First-principles data

A 2D form of GaInSe₃ (-2% in-plane uniaxial strain perpendicular to the shortest lattice vector) was studied in PBE, where its computed lowest direct band-gap energy E_dir equals 0.404 eV. Cs2CdPbBr6 (P4/mmm) (-1.5% biaxial strain in the (100) plane) was studied in HSE06@PBE, where its computed lowest direct band-gap energy E_dir equals 2.504 eV. Within r2SCAN, PtAs2 (Pa-3) is found to have a computed lowest direct band-gap energy E_dir of 1.111 eV. MoWSe₃Te (P3m1, #156) (-3.6% equibiaxial strain in (0001)) was studied in PBE+D3(BJ), where its computed lowest direct band-gap energy E_dir equals 0.978 eV. ordered In₀.₅Al₀.₅Sb (R3m, #160) was studied in HSE06@PBE, where its computed lowest direct band-gap energy E_dir equals 1.062 eV. Within HSE06@PBE, ordered Mg₀.₂₅Zn₀.₇₅O (Cm, #8) (+2.4% biaxial strain parallel to (100), zero out-of-plane strain) is found to have a computed lowest direct band-gap energy E_dir of 2.993 eV. Experimentally, Mg0.25Zn0.75O (alloy, wurtzite, P63mc) has a band gap of 3.8 eV (film, 300 K, optical absorption). CdI2-type HfS₂ was studied in LDA+SOC, where its computed lowest direct band-gap energy E_dir equals 1.540 eV. Pd₃Na₂Se₄ (Fddd, #70) was studied in PBEsol0, where its computed lowest direct band-gap energy E_dir equals 2.035 eV. Within GLLB-SC, Mg₃CdSSe₃ (R3m, #160) is found to have a computed lowest direct band-gap energy E_dir of 4.061 eV. MgKSb (P4/nmm, #129) was studied in r2SCAN, where its computed lowest direct band-gap energy E_dir equals 1.770 eV. Within PBE0@PBE, a 2D form of ordered In₀.₅Ga₀.₅S is found to have a computed lowest direct band-gap energy E_dir of 3.686 eV. Within PBE, WSnS4 (I-4) is found to have a computed lowest direct band-gap energy E_dir of 0.929 eV.